First-principles data

C (Fd-3m) by TASK → computed bandgap energy 4.3 eV [expt.: band gap 5.47 eV (diamond II)]
Mo5W (P4/mmm) by HSE → computed bandgap energy 0.0 eV
RbTlS (R3m) by r²SCAN → computed bandgap energy 1.8 eV
Ga4AlP4As (Imm2), -0.8% biaxial strain in the (010) plane by DD-r²SCANH → computed bandgap energy 2.2 eV
W3Nb (Pm-3n) by r²SCAN → computed bandgap energy 0.0 eV
Sr2IrH5 (I4mm) by DD-RSH-CAM → computed bandgap energy 1.5 eV
Cd2Sn2As2BiSb (C2) by HSE (remark: doubtful: the gap is so narrow that the bands may be crossed or inverted) → computed bandgap energy 0.1 eV
ScHBr2 (P63/mmc) by DFT-LDA → computed bandgap energy 2.3 eV
Cu2ZrAs2 (P-3m1) by HSE12 → computed bandgap energy 0.0 eV
KTl2InBr4 (P2/m), -0.8% biaxial strain in the (100) plane by PBE0 → computed bandgap energy 3.1 eV
Rb2HgBr3Cl (Cm), on the lattice of K2HgBr3Cl by r²SCAN+SOC → computed bandgap energy 2.5 eV
Pb2HgSnSe4 (P2/m) by HSE → computed bandgap energy 0.0 eV
Pb5SnS5Te (P3m1), -3% biaxial strain in the (11-20) plane by rMS-RPBEl → computed bandgap energy 0.0 eV
orthorhombic CuGeO3, -1% uniaxial strain along [010] by HSE06+D3(BJ) (remark: not the ground state) → computed bandgap energy 3.4 eV [expt.: unstrained CuGeO3 (Pmma): optical gap 3.5 eV (roughly, at an unstated temperature, from the absorption edge)]
SrCaO2 (P4/mmm), 1 + 1 superlattice by HSE → computed bandgap energy 4.9 eV
MgYCuAs2 (Cm) by HSE12+SOC → computed bandgap energy 1.0 eV